Within MACE-MPA-0+D3(BJ) (machine-learned potential), C6H16O14 (P-1) (under an applied pressure of 2 GPa) is found to have an atomic volume of 7.4 Å³/atom. Measurements on C6H16O14 (P-1) at ambient pressure find a volume of 7.50 Å³/atom (295 K, diffraction). Within GAM, Pd8Pt4TaZr3 (I4/mmm) is found to have an atomic volume of 16.6 Å³/atom. Cr2Si2Y (I4/mmm) (biaxial ε_∥ = -1%, (001) plane) was studied in PBEsol, where its atomic volume equals 15.5 Å³/atom. Within MACE-MPA-0 (machine-learned potential), Fe2Co3Al (P-3m1) is found to have an atomic volume of 11.7 Å³/atom. Within r2SCAN, FeNi4Pd2Pt (P2/m) is found to have an atomic volume of 12.6 Å³/atom. Within PBEsol, Ca2Cu (Pnma) is found to have an atomic volume of 27.7 Å³/atom. Al2Pt (I4/mmm) was studied in PBEsol, where its atomic volume equals 14.9 Å³/atom. Experimentally, Al2Pt (Fm-3m) has a volume of 17.20 Å³/atom (diffraction). Within r2SCAN, Mn6Mo2NbSi3 (C2/m) is found to have an atomic volume of 12.0 Å³/atom. Within PET-OMat-S (machine-learned potential), PbSeTe2Zn2 (P3m1) is found to have an atomic volume of 32.2 Å³/atom. CoRhSiSnSr (Imm2) was studied in LDA, where its atomic volume equals 18.4 Å³/atom. CrMg2N4Ta (P2/m) was studied in r2SCAN, where its atomic volume equals 10.0 Å³/atom. Within PBEsol, AsCdCs2K2P (R3m) is found to have an atomic volume of 40.8 Å³/atom. Within PBEsol, Ir3MnNb2 (Cmmm) (120° spin spiral) is found to have an atomic volume of 14.5 Å³/atom. AgBC4N4 (P-43m) (biaxial ε_∥ = -0.8%, (001) plane) was studied in PET-OMat-S (machine-learned potential), where its atomic volume equals 19.1 Å³/atom. Within SevenNet-l3i5 (machine-learned potential), C5Nb2Ta2Ti (R3m) is found to have an atomic volume of 11.1 Å³/atom. Within rev-vdW-DF2, MgGeO3 (P21/m) (at 1 GPa) is found to have an atomic volume of 12.0 Å³/atom. In the lab, MgGeO3 (C2/c) at ambient pressure shows a volume of 10.88 Å³/atom (293 K, diffraction). Hg3S6Te2Zn5 (P3m1) (+1% strain applied along the [0001] axis) was studied in HSE06, where its atomic volume equals 24.5 Å³/atom. Within SCAN+rVV10, Hf6Bi2P (P-62m) is found to have an atomic volume of 20.7 Å³/atom. Within MACE-MPA-0 (machine-learned potential), PbPtSr (P-6m2) is found to have an atomic volume of 27.6 Å³/atom. Within HSE12s, Ag2In2MgSr (P-3m1) (biaxial ε_∥ = +1%, (0001) plane) is found to have an atomic volume of 25.7 Å³/atom. Within MACE-MPA-0 (machine-learned potential), Bi2CaSn2 (P63/mmc) is found to have an atomic volume of 37.9 Å³/atom. Within PET-MAD-S 1.6 (machine-learned potential), chalcopyrite CuInS2 (I-42d) is found to have an atomic volume of 21.2 Å³/atom. When CuInS2 (I-42d) is measured, the volume is 21.04 Å³/atom (diffraction). Ru2Co3PtAl2 (Pmmm) was studied in PBEsol (remark: doubtful: it relaxed to a cell whose proportions differ from the given one's by over 8%), where its atomic volume equals 12.3 Å³/atom. Within r2SCAN, CoGePtSi (P4mm) is found to have an atomic volume of 13.6 Å³/atom. Fe6NiPd5 (Immm) was studied in EAM (force field), where its atomic volume equals 13.1 Å³/atom. Within MACE-MPA-0 (machine-learned potential), Al7NiRh2Ru4 (C2/m) (under an applied pressure of 3 GPa) is found to have an atomic volume of 13.1 Å³/atom. Within PBEsol, Cu3Au-type HfIr3 (under an applied pressure of 2 GPa) is found to have an atomic volume of 15.0 Å³/atom. Measurements on HfIr3 (Pm-3m) at ambient pressure find a volume of 15.23 Å³/atom (diffraction). C3Si (Pmma) (biaxial ε_∥ = +4.5%, (001) plane) was studied in rSCAN, where its atomic volume equals 8.6 Å³/atom. CrV2WN4 (P-6m2) (P-6m2 order with 9% unlike pairs) was studied in SevenNet-0 (machine-learned potential), where its atomic volume equals 9.1 Å³/atom. ZrTiPd2Si4 (Pm) (-1.5% biaxial strain in the (001) plane) was studied in PET-OMat-S (machine-learned potential), where its atomic volume equals 15.6 Å³/atom. Within rVV10, chlorothiazide (C7H6ClN3O4S2) (P1) (biaxial ε_∥ = +1.5%, (001) plane) is found to have an atomic volume of 11.5 Å³/atom. Measurements on unstrained C7H6ClN3O4S2 (P1) find a volume of 11.34 Å³/atom (130 K, diffraction). pyrite N2Pt was studied in PET-MAD-S 1.6 (machine-learned potential), where its atomic volume equals 9.4 Å³/atom.